formula & space group & system & method & result & lab value \\
\hline
CrVO4-type InPO$_4$ & - & - & HSE06 & calculated bandgap energy 4.46 eV & band gap = 4.5 eV (orthorhombic) \\
K$_2$NiAs$_2$ & Cmcm & - & r2SCAN & atomic volume 27.5 Å3/atom & volume = 26.32 Å³/atom (diffraction) \\
HgCd2Te3 & Cc & - & r2SCAN+rVV10 & formation energy per atom -0.40 eV per atom & - \\
Cs$_7$GeAs$_7$S$_{15}$ & P1 & neutral As vacancy (V$_{\mathrm{As}}$), As-rich & r2SCAN+rVV10 & formation energy 0.99 eV & - \\
high-temperature BaSiO$_3$ & - & - & r2SCAN+rVV10 & elongation ratio of the Wulff shape 1.1; equilibrium crystal shape (ECS) flatness 1.44; area fraction of the dominant facet family in the Wulff shape 38 %; ⟨γ⟩_Wulff 0.82 J/m²; formation energy at a particle size of 5 nm -3.164 eV per atom; ECS sphericity 0.88 & - \\
K4Mn15S21 & C2/m & - & r2SCAN & ρ$_{calc}$ 3.52 g/cm³; energy above the convex hull of competing phases 51 meV/atom; E$_{coh}$ per atom 3.90 eV per atom; electronic density of states at the Fermi level N(E$_F$) 0.24 per eV per atom & - \\
Zr$_3$ZnO(010) surface & Cmcm & - & r2SCAN & surface formation energy 1.60 J/m² & - \\
CsSbTe2 & R3m & - & r2SCAN+rVV10 & formation energy per atom -0.62 eV per atom & - \\
Tc$_3$Al$_5$B & Cmcm & - & r2SCAN & ρ$_{calc}$ 6.15 g/cm³; energy above the convex hull of competing phases 55 meV/atom; E$_{coh}$ per atom 5.23 eV per atom; electronic density of states at the Fermi level N(E$_F$) 0.44 per eV per atom & - \\
Mg$_5$Al$_2$Te$_4$Se$_4$ & I$\bar{4}$m2 & - & r2SCAN+rVV10 & formation energy per atom -1.03 eV per atom & - \\
orthorhombic GdScO$_3$(121) surface & - & - & r2SCAN & VBM depth below vacuum 6.31 eV & - \\
Sc2Ni12Ge7 & P-6 & - & r2SCAN & incompressibility 167 GPa & - \\
Sr$_2$TiGeO$_6$ & Fm$\bar{3}$m & - & r2SCAN & calculated bandgap energy 3.17 eV & - \\
Mn$_3$Fe(110) surface & Pmmm & - & r2SCAN & workfunction 4.53 eV & - \\
Li$_2$Mo$_3$Te$_4$ & R3 & - & r2SCAN+rVV10 & formation energy per atom -0.52 eV per atom & - \\
YSe$_2$ & Immm & - & HSE06 & calculated bandgap energy 1.06 eV & - \\
HfGeO4 & I41/amd & - & r2SCAN & optical permittivity ε$_{opt}$ 4.00; lowest optical phonon frequency at Γ 115 cm⁻¹; highest phonon frequency at Γ with the non-analytical term correction 921 cm⁻¹ & - \\
AgCu$_2$Se$_2$(001) surface & P$\bar{4}$2$_1$m & slab: large & r2SCAN & H adsorption energy (r2SCAN) 0.14 eV; DFT-r2SCAN CO adsorption energy -0.74 eV; difference in adsorption energy (H minus CO) at the r2SCAN level 0.88 eV & - \\
As$_2$O$_5$Te & C2/c & - & r2SCAN & formation energy per atom -1.15 eV per atom & - \\
Yb$_2$LuTaO$_6$ & P2$_1$/c & - & r2SCAN & formation energy per atom -3.45 eV per atom & - \\
monoclinic CeGe₇O₁₆ & No. 5 & - & HSE06 & calculated minimum direct energy gap 4.43 eV; ρ$_{calc}$ 3.58 g/cm³; energy above the convex hull of competing phases 69 meV/atom & - \\
AgWS2I & P2/c & interstitial H & the study of a defect (r2SCAN+rVV10, against HSE06's band edges) & ΔE$_f$ of the defect at midgap under optimal growth conditions for its formation 1.87 eV & - \\
NiZn$_2$ & Pnma & - & r2SCAN & calculated bandgap energy 0.00 eV & - \\
Al$_3$V$_3$O$_8$ & R$\bar{3}$m & neutral O vacancy (Vac$_{\mathrm{O}}$) & r2SCAN & change in total supercell magnetisation on introducing a vacancy 0.08 μB & - \\